ordered Mg0.2Hg0.2Zn0.6S [R3m] was studied in PET-MAD-S 1.6 (machine-learned potential), where its lowest zone-center optical phonon frequency (negative if imaginary) equals 25.21 1/cm.

Within DFT-PBEsol, Ge2V2Te5 [P3m1] is found to have a maximum spin magnetic moment on a single atom of 2.324 Bohr magnetons.

Within DFT-r2SCAN, TaWC2 [P4/mmm] (+1.2% biaxial strain in the (001) plane) (remark: doubtful) is found to have a strain energy of 8.089 meV atom⁻¹.

Within GW (G0W0 from PBE), ordered In0.75Ga0.25S [P3m1] (on the lattice of In3GaSe4) is found to have a computed smallest direct gap of 1.020 eV.

Measurements on unstrained NaSbO3 (R-3) find a refractive index of 1.75 (powder, commercial grade, about 95% pure) and a size of the birefringence of 0.21 (at 589 nm, optically negative, rotary compensator). Within DFT-PBE, brizziite (NaSbO3) (-1.2% biaxial strain in the (0001) plane) is found to have a lowest zone-center optical phonon frequency (negative if imaginary) of 148.3 1/cm, an average high-frequency dielectric constant of 3.259, a long-wavelength index of refraction (isotropic average) of 1.805 and an optical anisotropy Δn (n_e − n_o) of -0.225.

Within EAM (force field), AgCuAl [P3m1] (+2.4% uniaxial strain along [0001], other dimensions held) is found to have a strain energy of 5.092 meV atom⁻¹ and a tension-positive uniaxial stress of 4.281 GPa.

A free-standing 2D crystal of InTeI (+3% uniaxial strain along a shortest lattice vector, other dimensions held) was studied in DFT-PBE, where its ionization potential (IP) equals 6.25 eV.

Within DFT-r2SCAN, a free-standing 2D crystal of As4P3I3 (+1% biaxial strain in its plane) (remark: doubtful) is found to have an ionization potential (IP) of 5.57 eV.

SnCdCs2Cl6 [P4/mmm] was studied in PET-OMAD-S (machine-learned potential), where its volume per atom equals 30.8 Å^3/atom.

Al2InBN4 [P3m1] was studied in HSE06@PBE, where its computed smallest direct gap equals 2.426 eV.

ordered CdSe0.2Te0.8 [R3m] was studied in DFT (LDA), where its formation energy per atom equals -0.26 eV per atom.

ordered CoGe0.25Si0.75 [R3] was studied in GFN1-xTB (tight binding), where its volume per atom equals 11.6 Å^3/atom.

When unstrained Se (trigonal, P3121) is measured, the hole mass is 1.4 m_e (density-of-states). gray Se (-0.75% uniaxial strain along [11-20]) was studied in rev-vdW-DF2 (remark: doubtful: it relaxed to a cell whose proportions differ from the given one's by over 8%), where its orientationally averaged effective hole mass (harmonic average) equals 0.250 mₑ, its strain energy equals 0.128 meV atom⁻¹ and its tension-positive uniaxial stress equals -0.160 GPa.

ordered PbSnS1.5Se0.5 [Pm] (+1.5% shear strain between [010] and [100]) was studied in DFT-PBE, where its strain energy equals 0.420 meV atom⁻¹ and its τ equals 0.242 GPa.

Sn5Ge3 [P-43m] was studied in GFN1-xTB (tight binding), where its bulk modulus equals 63 GPa.

Within r2SCAN+rVV10, half-Heusler BiNiY (-3% biaxial strain in the (001) plane) is found to have a strain energy of 28.70 meV atom⁻¹ and an average in-plane stress (σ_xx + σ_yy)/2 (tensile > 0) of -7.362 GPa.